According to GGA-PBEsol, ZrHfMo4N6 (space group P-3m1) has a mean atomic volume of 10.4 Å^3/atom.
According to SevenNet-l3i5+D3(BJ) (machine-learned potential), Mo4S5Se3 (space group Pm, monoclinic) (Pm site ordering, fraction of unlike pairs = 25%) has a mean atomic volume of 18.4 Å^3/atom.
At the EAM (force field) level, Ni2Cu3Al3 (space group P-6m2) shows a mean atomic volume of 14.4 Å^3/atom.
At the PW91 level, NiCu2Hg (space group P4/mmm) shows a mean atomic volume of 14.0 Å^3/atom.
At the GGA-PBEsol level, hafnium titanium nitride (HfTi3N4) (space group R-3m, rhombohedral) (+2% uniaxial strain parallel to [0001]) shows a mean atomic volume of 9.9 Å^3/atom.
According to PBE+D3(BJ), berndtite (tin disulfide) (space group P-3m1, trigonal) has a mean atomic volume of 22.5 Å^3/atom.
At the PET-OMat-S (machine-learned potential) level, tungsten molybdenum oxide (WMoO6) (space group Pmm2, orthorhombic) (+1.5% uniaxial strain parallel to [100]) shows a mean atomic volume of 14.5 Å^3/atom.
At the MACE-MPA-0 (machine-learned potential) level, calcium strontium tin oxide (CaSrSn2O6) (space group Fm-3m, cubic) shows a mean atomic volume of 13.7 Å^3/atom.
According to PET-OMat-S (machine-learned potential), Ti4CN3 (space group Pm-3m, cubic) has a mean atomic volume of 9.7 Å^3/atom.
At the MACE-MPA-0 (machine-learned potential) level, cobalt zinc telluride (CoZnTe2) (space group P-4m2, tetragonal) shows a mean atomic volume of 27.0 Å^3/atom.
According to GGA-PBEsol, KCaHfNbO6 (space group F-43m, cubic) has a mean atomic volume of 13.1 Å^3/atom.
As measured, Zr (Im-3m) has a volume of 23.72 Å³/atom (diffraction). At the GGA-PBEsol level, omega-phase zirconium shows a mean atomic volume of 22.2 Å^3/atom.
At the SevenNet-0 (machine-learned potential) level, lead zirconium ruthenium oxide (Pb2ZrRuO6) (space group Pmm2, orthorhombic) shows a mean atomic volume of 14.2 Å^3/atom.
In the lab, unstrained SrTiO3 (Pm-3m) shows a volume of 11.91 Å³/atom (diffraction). At the PET-OMat-S (machine-learned potential) level, cubic strontium titanate (+1% isotropic strain within the (110) plane) shows a mean atomic volume of 12.4 Å^3/atom.
According to GGA-PBE, Al4SbPAs2 (space group Pm, monoclinic) has a mean atomic volume of 24.4 Å^3/atom.
Measurements on unstrained Mo6SnS8 (R-3) find a volume of 18.54 Å³/atom (diffraction). According to GGA-PBEsol, Chevrel-phase Mo6SnS8 (+0.8% isotropic strain within the (10-10) plane) has a mean atomic volume of 18.1 Å^3/atom.